Calculated properties

B2SbP [P-4m2] by PET-OMat-S+D3(BJ) (machine-learned potential) -> average volume per atom 14.4 Å^3/atom
VCo2NiSi2 [P21/m], (010) surface, 7.1 Å film by r2SCAN meta-GGA -> DOS within ~0.2 eV of E<sub>F</sub> 0.723 states/eV per atom
HfZrO4 [Cmmm], (010) surface, 3.5 Å film by DFT (PBE) -> calculated bandgap 0.00 eV
TiWC [P3m1], (11-20) surface, 6.0 Å film by PET-OMAD-S (machine-learned potential) -> surface formation energy 3.59 J/m²
osbornite (TiN), (110) surface, t<sub>film</sub> = 9.0 Å by DFT (PBEsol) -> work function 3.15 eV; vs expt.: TiN (Fm-3m): work function = 3.9 eV (device electrode)
beta-CaGe<sub>2</sub> by SevenNet-0 (machine-learned potential) -> ΔH<sub>f</sub> -0.49 eV/atom
delta-TiH2 [Fm-3m] by r2SCAN meta-GGA -> average volume per atom 7.1 Å^3/atom; vs expt.: volume = 7.25 Å³/atom (diffraction)
(001)-oriented NaCl-type SrO surface, t<sub>film</sub> = 15.4 Å by HSE06@PBE -> calculated bandgap 3.84 eV; vs expt.: bulk SrO (rocksalt, Fm-3m): band gap = 6.1 eV (powder, O K-edge XES and XAS)
LiMg<sub>2</sub>Pt [Fm-3m], neutral Mg vacancy (V<sub>Mg</sub>), 32 atoms per supercell by r2SCAN+rVV10 -> DOS within ~0.4 eV of E<sub>F</sub> 0.333 states/eV per atom
W<sub>2</sub>CuAl<sub>5</sub> [Cmmm], with +1.6% equibiaxial strain applied parallel to (110) by DFT (PBE) -> a 5.333 Å, unit cell dimension b 5.435 Å, c 8.382 Å
(010)-oriented In<sub>4</sub>AlP<sub>3</sub>Sb<sub>2</sub> surface [R3m], t<sub>film</sub> = 6.4 Å by r2SCAN+D4 -> ionisation energy 5.22 eV
SnGeSeTe [Cm], (010) surface, 4.2 Å film by DFT (PBE) (remark: doubtful: it includes the strain energy of another functional's geometry) -> surface formation energy 0.12 J/m²
W<sub>2</sub>Mo<sub>2</sub>Se<sub>3</sub>Te<sub>5</sub> [Pm], Sb replacing Te (Sb<sub>Te</sub>) (site 3 of 5), Sb doping level: 20% by r2SCAN+rVV10 -> DOS within ~0.4 eV of E<sub>F</sub> 0.350 states/eV per atom
BiSbSeTe2 [R3m] by r2SCAN+D3(BJ) -> effective mass of electrons 0.10 m0
HfMoSi [Pnma] by DFT (PBEsol) -> average volume per atom 16.2 Å^3/atom
BiSbS<sub>3</sub>, Ti replacing Bi (Ti<sub>Bi</sub>) in a sheet, 1 of 4 replaced by DFT-LDA (remark: doubtful: the moment doesn't fit the electron count, so bands are partly filled on this k-mesh) -> calculated largest gap near E<sub>F</sub> 0.751 eV, calculated electronic gap between occupied and empty levels 0.000 eV
(110)-oriented zinc-blende ZnTe surface, t<sub>film</sub> = 13.1 Å by DFT (PBE) -> surface formation energy 0.24 J/m²; vs expt.: surface energy = 0.56 J/m² ((110) face, fracture energy, fracture experiments)
Sn<sub>3</sub>SSe<sub>5</sub>, freestanding sheet by DFT (PBEsol) -> a 3.783 Å, unit cell dimension b 19.64 Å, vertical height h between the lowest and highest atoms 3.215 Å
ordered CdS<sub>0.5</sub>Se<sub>0.5</sub> [R3m] by DFT (PBEsol) -> a 4.213 Å, c 20.67 Å, density ρ 5.266 g/cm^3, average nearest-neighbor distance ⟨d<sub>NN</sub>⟩ 2.553 Å, minimum atomic pair distance r<sub>min</sub> 2.524 Å
BaMn2Sb2 [I4/mmm] by r2SCAN meta-GGA -> a 4.423 Å, c 14.40 Å; vs expt.: a = 4.397, c = 14.33 Å (tetragonal ThCr2Si2-type, single crystal, 300 K, single-crystal XRD)
(11-20)-oriented LaTiAl<sub>4</sub> surface [P6/mmm], t<sub>film</sub> = 6.7 Å by r2SCAN meta-GGA -> work function 3.94 eV
TaNbC [C2/m], neutral Nb vacancy (V<sub>Nb</sub>), +1.5% biaxial strain in the (11-20) plane, 24-atom supercell by DFT (PBE) -> mean radial shift ⟨Δr⟩ of the defect's first neighbours (negative if inward) 0.064 Å, maximum host-atom displacement 0.098 Å
(100)-oriented Hf<sub>4</sub>AgCu surface [C2/m], t<sub>film</sub> = 17.0 Å by PET-MAD-S 1.6 (machine-learned potential) -> surface formation energy 2.74 J/m²
Os<sub>2</sub>CrFeSb<sub>6</sub>As<sub>2</sub> [Cm] by DFT (PBEsol) -> average nearest-neighbor distance around Fe (CN = 6) 2.529 Å, average nearest-neighbor distance around Cr (CN = 6) 2.590 Å